Simulation summary

With SCAN, we obtain for the cadmium tin oxide CdSnO₂ [P4/nmm, #129] a mean electron effective mass of 0.51 m_e.
Calculations on RbAuC₂N₂ [R3̄, #148] ((0001) in-plane biaxial strain of +0.8%) with revPBE yield an energy relative to the unstrained cell of 0.108 meV/atom and a mean in-plane stress, positive in tension of 0.071 GPa.
With r2SCAN+rVV10, we obtain for Sb₆TeSe₅ [P3m1, #156] (remark: doubtful: the gap is so narrow that the bands may be crossed or inverted) a theoretical smallest direct gap of 0.135 eV.
Calculations on hcp Y [P63/mmc] (-1.2% biaxial strain in the (0001) plane) with MEAM (force field) yield an energy relative to the unstrained cell of 2.679 meV/atom and a mean in-plane stress, positive in tension of -1.102 GPa.
With GFN1-xTB (tight binding), we obtain for Si [Pm-3m] (+2% biaxial strain in the (111) plane) a volume of 17.8 Å³/atom. Experimentally, unstrained Si (Fd-3m) has a volume of 20.02 Å³/atom (diffraction).
With BLYP, we obtain for the hafnium titanium nitride Hf₃Ti₅N₈ [Pmmm, #47] (remark: doubtful: it includes the strain energy of another functional's geometry) a formation energy of -1.64 eV/atom.
Calculations on Au₂GeCO [Amm2, #38] with GGA-PBEsol yield a formation energy of 0.39 eV/atom.
Calculations on Cd6TeS3Se2 [Cm] with r2SCAN+D4 yield a mean electron effective mass of 0.12 m_e.
With GGA-PBE, we obtain for the lithium copper zirconium sulfide LiCuZrS₃ [Cmcm, #63] ((001) in-plane biaxial strain of +0.75%) a volume of 18.6 Å³/atom.
With PET-OMAD-S (machine-learned potential), we obtain for Y₂PdInPb₄ intermetallic [P4/mmm, #123] an elastic constant C44 of 23.72 GPa.
Calculations on Li3WBr6 [Fm-3m] with PET-MAD-S 1.6 (machine-learned potential) yield a volume of 27.7 Å³/atom.
Calculations on LaGaTe₂H₂ [Pmm2, #25] with GGA-PBE yield a volume of 22.5 Å³/atom.